Calculated properties

crystal & space group & measured & method & result \\
\hline
In$_4$SnTe$_7$ & No. 164 & - & r2SCAN+rVV10 & ΔH$_f$ -0.4 eV atom⁻¹ \\
Si$_3$Se$_4$ & No. 12 & - & DFT (PBEsol) & ΔH$_f$ -0.1 eV atom⁻¹ \\
Cd$_3$ZnMg$_2$Se$_3$Te$_3$ & No. 8 & - & HSE06 hybrid DFT & electron effective mass 0.15 m0 \\
CsCl-type ZnY & - & C11 99.7 GPa (single crystal, single-crystal measurement), C12 46.5 GPa (single crystal, single-crystal measurement) & DFT (PBEsol) & electronic density of states near the Fermi level (within about 0.2 eV) 1.141 states/eV per atom; mean Fermi velocity ⟨v$_F$⟩ 2.914 10⁵ m/s; modulus of rigidity (Hill average) 34.77 GPa; aggregate Young's modulus Y (VRH) 88.77 GPa; elastic constant C$_{11}$ 95.75 GPa; elastic constant C$_{12}$ 51.49 GPa \\